Calculated properties

1. TiMoN2 (space group P4/mmm), using the TiNbN2 cell parameters: PBE mean density of states in a window of roughly ±0.2 eV centred on EF 0.677 states/eV per atom
2. PbSe, sheet, +1% uniaxial strain in its plane, at right angles to a shortest lattice vector, other dimensions held: HSE06 computed direct gap Eg,dir 1.717 eV
3. Cs2AgSbCl6 double perovskite (space group Fm-3m), strained +5.4% in shear between [110] and [001]: PBEsol static relative permittivity 13.1
4. RuCoNi2Si8 (space group Cm): PET-OMat-S (machine-learned potential) volume per atom 13.7 Å³ per atom
5. Ta5NbC6 (space group C2/m), uniaxial [100] strain of +0.8%: r2SCAN d_max from C to its first coordination shell 2.260 Å, average lateral strain -0.201 %
6. Sr3GaPO7 (space group P63mc): PBE effective mass of electrons 0.46 m0
7. chalcopyrite ZnGeSb2: revPBE+D3 (remark: doubtful: it includes the strain energy of another functional's geometry) formation energy 0.05 eV per atom
8. Ta5Nb (space group P2/m), (001)-plane biaxial strain: +0.5%: r2SCAN volume per atom 18.2 Å³ per atom
9. TiCo (space group Pm-3m), at 8 gigapascals: RPBE (remark: doubtful) magnetic moment per atom 0.42 μ_B/atom
10. TaNbN2 (space group Pmm2): PBEsol a 2.863 Å, cell parameter along the b axis 2.930 Å, c lattice constant 5.072 Å, calculated density 11.78 g cm⁻³, average nearest-neighbour interatomic distance 2.207 Å
11. InAl2GaSe6 (space group Cm): PBE mh* (harmonic average over directions) 0.793 m0
12. defect chalcopyrite CdGa2Se4 (space group I-4), -3% biaxial strain in the (001) plane, other dimensions held: rSCAN effective mass of electrons 0.17 m0; vs observed: unstrained CdGa2Se4 (I-4): electron mass = 0.14 m_e (single crystal, 13 K, analysis of measured exciton spectra)
13. SrAl6HfO12 (space group C2), (001)-plane biaxial strain: +1.5%: HSE06@PBE computed Eg 5.11 eV
14. Fe3AlO6 (space group R3): rigid-ion Morse (force field) Hill-averaged shear modulus GH 120.1 GPa, isotropic Young's modulus in the Voigt–Reuss–Hill (VRH) scheme 309.0 GPa, C11 415.6 GPa, C12 169.1 GPa, C13 157.0 GPa, C33 375.2 GPa
15. cubic SrZrO3 (space group Pm-3m): SCAN volume per atom 14.2 Å³ per atom; vs observed: SrZrO3 (Pnma): volume = 13.79 Å³/atom (diffraction)
16. 1T-NbTe2 (space group P-3m1), (0001)-plane biaxial strain: +1.5%: SCAN mean density of states in a window of roughly ±0.2 eV centred on EF 0.617 states/eV per atom, average Fermi velocity 4.706 10⁵ m/s
17. LaYAu2Bi4 (space group P4mm): PBEsol a 4.647 Å, c lattice constant 9.658 Å, calculated density 11.61 g cm⁻³, average nearest-neighbour interatomic distance 3.107 Å
18. Cd2SeTe (space group R3m), (0001)-plane biaxial strain: +3%: PBEsol E_strain 12.40 meV atom⁻¹, mean in-plane stress σ∥ (positive = tensile) 2.188 GPa
19. TiWCo4 (space group F-43m): MACE-MPA-0 (machine-learned potential) (remark: without LO-TO splitting) highest Γ-point phonon frequency 356 cm-1
20. CoNiB (space group Fmmm), at 4 GPa: PBEsol d_max from B to its first coordination shell 2.102 Å, volume change -1.341 %
21. ZrGe2SiO8 (space group C2), (001)-plane biaxial strain: +1.5%: HSE06@PBE computed Eg 6.29 eV
22. TiTaGe2Si2 (space group F222): PET-OMAD-S (machine-learned potential) volume per atom 14.9 Å³ per atom
23. WMo2 (space group P-3m1), uniaxial [0001] strain of -1.5%: EAM (force field) E_strain 3.909 meV atom⁻¹, σ (uniaxial, tension positive) -5.386 GPa
24. TiPtSi (space group F-43m), -2.4% biaxial strain in the (001) plane: SevenNet-0 (machine-learned potential) E_strain 7.297 meV atom⁻¹, mean in-plane stress σ∥ (positive = tensile) -2.811 GPa